DFT results

With HSE, we obtain for PbCd2S3 (P3m1, No. 156) a lattice constant a of 4.209 Å, a lattice constant c of 11.16 Å, a density of 5.122 g/cm³ and a mean distance to the nearest neighbour of 2.597 Å. With MACE-MPA-0+D3(BJ) (machine-learned potential), we obtain for Ca2BiTaO6 (Amm2) an energy of formation of -2.61 eV/atom. With r²SCAN, we obtain for HfRh (P4/mmm, No. 123) a calculated band gap of 0.00 eV. In experiments on HfRh (phase not stated), the band gap is 0 eV (a metal, no gap). With WC, we obtain for Ag (Fm-3m) (-1.5% biaxial strain in the (110) plane) a density of states within about 0.2 eV of the Fermi level of 0.267 states/eV per atom and a mean Fermi velocity of 14.09 10⁵ m/s. With r²SCAN, we obtain for ordered MgW0.5Mo0.5N2 (P-6m2, No. 187) a mean electron mass of 0.61 m_e. With MACE-MPA-0 (machine-learned potential), we obtain for Y3Pd2Ga7 (R-3m, No. 166) a bulk modulus of 79 GPa. With GGA-PBEsol, we obtain for AgBiF4 (Pmn2_1, No. 31) a mean electron mass of 0.61 m_e. Calculations on IrRhZnAl (P4_222, No. 93) with PET-OMAD-S (machine-learned potential) yield an energy of formation of -0.68 eV/atom. With HSE, we obtain for La4Ni6Au2SiGe7 (I-42m) (+2% biaxial strain in the (001) plane) a calculated band gap of 0.00 eV. Calculations on ordered OsSbTe0.5S0.5 (P-1, No. 2) (uniaxial strain ∥ [010]: -3.6%) with HSEsol yield a calculated band gap of 1.23 eV. With rVV10, we obtain for La2SiBr2 (R-3m, No. 166) a volume of 33.5 Å³/atom. With GGA-PBEsol, we obtain for InGaPAs (Pmn21) an energy of formation of -0.26 eV/atom. Calculations on A15 Nb3Sn ((001) plane strained biaxially by +1%) with LAK yield a calculated band gap of 0.00 eV. When unstrained Nb3Sn (A15, Pm-3n) is measured, the band gap is 0 eV (a metal, no gap). With DFT-LDA, we obtain for Ru4IrCo (P3m1, No. 156) (uniaxial strain ∥ [11-20]: -2.4%) a net moment of 0.21 μB/atom. With GGA-PBEsol, we obtain for BiTaO4 (I41/amd) a volume of 15.7 Å³/atom. In experiments on BiTaO4 (Pnna), the volume is 13.72 Å³/atom (diffraction). Calculations on ordered Ba0.5Sr0.5Al2Ge2 (Cmmm, No. 65) (sheared by +1.5% between the [100] and [001] axes) with GGA-PBEsol yield a mean distance to the nearest neighbour of 2.752 Å, a shortest distance from Ge to its first shell of neighbours of 2.596 Å and a longest distance from Ge to its first shell of neighbours of 2.608 Å. With r2SCAN+D3(BJ), we obtain for Li2MgCdF6 (P4/mmm) a density of 3.098 g/cm³, a mean distance to the nearest neighbour of 2.131 Å, a lattice constant a of 4.147 Å, a lattice constant c of 8.249 Å and a mean distance from the Cd site to its 4 nearest neighbours of 2.073 Å. With GGA-PBEsol, we obtain for MnRhBi3 (Cmmm, No. 65) (remark: doubtful: it relaxed to a cell whose proportions differ from the given one's by over 8%) a density of states within about 0.2 eV of the Fermi level of 0.543 states/eV per atom, a spin polarisation near the Fermi level of -7.38 % and a largest spin moment on one atom of 3.734 μB. With SevenNet-0+D3(BJ) (machine-learned potential), we obtain for Ba4Mg4AsP3O2 (Amm2, No. 38) ((010) plane strained biaxially by -4.5%) an energy relative to the unstrained cell of 22.11 meV/atom and a mean in-plane stress, positive in tension of -3.998 GPa. Calculations on CO2 (Pnma, No. 62) (orthorhombic Pna2_1 symmetry before relaxation) with DFT-LDA (remark: doubtful: it includes the strain energy of another functional's geometry) yield an energy of formation of -1.41 eV/atom. Calculations on Cd7Al (Fm-3m, No. 225) with DFT-LDA (remark: doubtful) yield a density of states within about 0.2 eV of the Fermi level of 0.330 states/eV per atom. With HSE, we obtain for Ti2Pd2GaSb (Pmn2_1, No. 31) a calculated band gap of 0.82 eV. Calculations on Li5HF4 (R-3m, No. 166) ((0001) plane strained biaxially by +3%) with HSE yield a mean electron mass of 0.72 m_e. Calculations on RePtS3Se (P3m1, No. 156) with r2SCAN+rVV10 yield an energy of formation of -0.34 eV/atom. Calculations on CuAlTe2 (P4_2/m, No. 84) with PBEsol+D3 yield a hole mass (harmonic mean over directions) of 0.729 m_e. Calculations on Fe2Sb3 (R-3c) (-1.5% biaxial strain in the (0001) plane) with rVV10 yield a density of states within about 0.2 eV of the Fermi level of 0.774 states/eV per atom, a spin polarisation near the Fermi level of -12.67 % and a largest spin moment on one atom of 0.756 μB. Calculations on Pd2CoNiSb8 (P-1, No. 2) ((001) plane strained biaxially by -0.75%) with r²SCAN yield a density of states within about 0.4 eV of the Fermi level of 0.410 states/eV per atom, an energy relative to the unstrained cell of 1.573 meV/atom and a mean in-plane stress, positive in tension of -1.576 GPa. With SevenNet-0 (machine-learned potential), we obtain for Mg2HfSbO6 (R3, No. 146) a lowest optical phonon at the zone centre (negative if imaginary) of 140.5 cm⁻¹. Calculations on 1T-HfSe2 with optPBE-vdW yield an energy of formation of -1.37 eV/atom. Calculations on ordered LaNiSn0.5Si0.5As (P4mm, No. 99) with HSE yield a volume of 21.5 Å³/atom. With r2SCAN+D3(BJ), we obtain for ordered WS0.75Se1.25 (Pm, No. 6) a shortest distance from Se to its first shell of neighbours of 2.522 Å and a longest distance from Se to its first shell of neighbours of 2.532 Å. Calculations on In3Al2N2P3 (R3m, No. 160) with r²SCAN yield a volume of 19.3 Å³/atom.